Calculations on Mn4HgO8 [No. 12] (at the lattice parameters of Mn4ZnO8) with DFT (PBE) yield a mean distance to the closest neighbouring atom of 1.941 Å and a mean bond length between the Hg site and its 6 nearest neighbours of 2.291 Å.
Calculations on beta-Ge3N4 [P63/m] with DFT (PBEsol) yield a conduction-band effective mass of 0.23 m0.
Calculations on Nb2Re2Se7Te [No. 6] with PBE+D3(BJ) yield an E_f of -0.50 eV per atom.
Calculations on IrMn [No. 123] with SevenNet-0 (machine-learned potential) (remark: not the ground state) yield a bulk modulus K of 214 GPa.
Calculations on LiFeSnO4 [No. 119] with PBE+U yield a largest single-site spin moment (m_max) of 4.094 μB.
Calculations on NbMo [No. 221] with DFT (PBEsol) yield a volume of 16.4 Å³/atom.
Calculations on Na2TaNbO6 [No. 83] with DFT (r2SCAN) (remark: doubtful: it includes the strain energy of another functional's geometry) yield an E_f of -2.78 eV per atom.
With DFT-LDA, we obtain for Y3Sc4GaN8 [No. 47] (remark: doubtful: it includes the strain energy of another functional's geometry) an E_f of -1.88 eV per atom.
Calculations on CdNiCl4 [No. 12] ([010] axis strained uniaxially by +1.2%) with rVV10 yield a largest single-site spin moment (m_max) of 1.495 μB, a strain-induced change in total energy of 0.597 meV atom⁻¹ and a uniaxial stress (tension positive) of 0.702 GPa.
Calculations on CsAlO2 [Fd-3m] with HSE06@PBE yield a calculated smallest direct gap of 5.952 eV.
With WC, we obtain for SrSc2PbO6 [No. 155] a calculated band gap of 0.40 eV.
Calculations on Cd2InVO6 [C2/m] with MACE-MPA-0 (machine-learned potential) yield a bulk modulus K of 160 GPa.
Calculations on Pd2CoNiO4 [No. 10] with DFT (PBEsol) yield a volume of 10.3 Å³/atom.
With DFT (r2SCAN), we obtain for TaPbSe2 [P-6m2] (remark: without LO-TO splitting) a highest-frequency Γ mode without LO–TO splitting of 275 1/cm.
Calculations on cubic BaZrO3 [No. 221] ([111] axis strained uniaxially by +2.4%) with DFT (PBE) yield a calculated band gap of 3.14 eV. As measured, unstrained BaZrO3 (cubic perovskite, Pm-3m) has a band gap of 5.3 eV.
Calculations on TiSiO4 [F-43m] with DFT (PBEsol) (remark: without LO-TO splitting) yield a highest-frequency Γ mode without LO–TO splitting of 1073 1/cm.
Calculations on RuIrNiSi6 [No. 107] with SevenNet-0 (machine-learned potential) yield a bulk modulus K of 139 GPa.
With DFT (PBEsol), we obtain for InGaN2 [No. 156] a Hill shear modulus of 71.52 GPa, a modulus of elasticity (Hill average) of 185.8 GPa, an elastic tensor component C11 of 249.0 GPa, an elastic tensor component C12 of 106.0 GPa and an elastic tensor component C13 of 92.15 GPa.
Calculations on B2 CuTi [No. 221] with revPBE yield a volume of 15.0 Å³/atom. Measurements on CuTi (P4/mmm) find a volume of 14.08 Å³/atom (diffraction).
With DFT (PBEsol), we obtain for cubic Laves phase ScFe2 a net magnetic moment μ of 0.84 μB per atom. As measured, ScFe2 (P63/mmc) has a saturation moment per atom of 0.7733 μB (powder, 4 K, magnetometry).
Calculations on In4Se3S [No. 156] with DFT (PBE) yield a calculated band gap of 0.45 eV.
With DFT (PBE), we obtain for Tl3Al [No. 123] a D(E) averaged from about 0.2 eV below to about 0.2 eV above E_F of 0.447 states/eV per atom.
With SevenNet-0 (machine-learned potential), we obtain for CaSrTi2O6 [No. 123] (at p = 1.5 GPa) a volume of 11.9 Å³/atom.
With MACE-MPA-0 (machine-learned potential), we obtain for In2TeS [No. 40] an E_f of -0.35 eV per atom.